Simulation summary

crystal & space group & measured & method & remark & result \\
\hline
YAg2 & I4/mmm, no. 139 & a = 3.701, c = 9.201 Å (MoSi2 type) & B3LYP & - & cell parameter a 3.813 Å; cell length c 9.274 Å \\
YAlO3 & Pnma & refractive index 1.97 (mean index), size of the birefringence 0.017 (single crystal, at 589 nm) & BLYP & of the electrons alone, at long wavelengths & refractive index n 2.00; optical anisotropy Δn 0.0344 \\
wulfenite (lead molybdenum oxide) & I4_1/a, no. 88 & C33 95 GPa (wulfenite, single crystal, 298 K), C44 26.4 GPa (single crystal, 293 K), C66 33.7 GPa (wulfenite, 298 K) & DFT-LDA & - & elastic stiffness constant C33 104 GPa; elastic stiffness constant C44 26.9 GPa; elastic stiffness constant C66 47.1 GPa \\
L12 scandium trialuminide & - & bulk modulus 91.5 GPa (L12 ordered cubic, 298 K) & HSE06 hybrid DFT & - & compression modulus 92 GPa \\
Na2Zn3(SeO3)4 & C2/c, no. 15 & volume 14.16 Å³/atom (293 K, diffraction) & vdW-DF-cx & - & mean atomic volume 14.2 Å3/atom \\
RhSn2 & I4/mcm & a = 6.4, c = 5.64 Å (C16, above 500 C form) & vdW-DF3-opt2 & - & cell parameter a 6.448 Å; cell length c 5.730 Å \\
mixed-valence perovskite CsAuCl3 & - & - & HSE06 hybrid DFT & - & formation energy -1.12 eV atom⁻¹ \\
lanthanum zirconium oxide pyrochlore & - & bulk modulus 171 GPa (pyrochlore, 298 K, value for fully dense material, ultrasonic pulse-echo) & r2SCAN0 & - & compression modulus 179 GPa \\